Q: What does DFT-r2SCAN give for clinopyroxene ZnSiO₃?
A: The mean atomic volume is 11 Å³/atom.
As measured, ZnSiO3 (C2/c) has a volume of 11.05 Å³/atom (diffraction).

Task: estimate the r2SCAN with HSE06 band edges result for interstitial Mg in 3C-SiC (F-43m) (remark: further charges may be stable).
Answer: (+2/+1) charge transition level above the VBM 2.06 eV, (+2/+1) charge transition level below the CBM 0.17 eV and (+1/0) charge transition level below the CBM 0.04 eV

Q: What does r2SCAN+rVV10 give for the (010) facet of Zn₂MnTe₃ (Cc, monoclinic) (terminated by ZnMnTe₂ over Zn₂Te₂)?
A: The surface energy σ is 0.5 J/m2.

Q: What does r2SCAN+rVV10 give for PbHfI₆ (C2/m, monoclinic)?
A: The vertical distance between the top and bottom atoms of a layer is 4.12 Å, the basal spacing of the crystal is 6.24 Å and the minimum interatomic separation between neighbouring layers is 4.19 Å.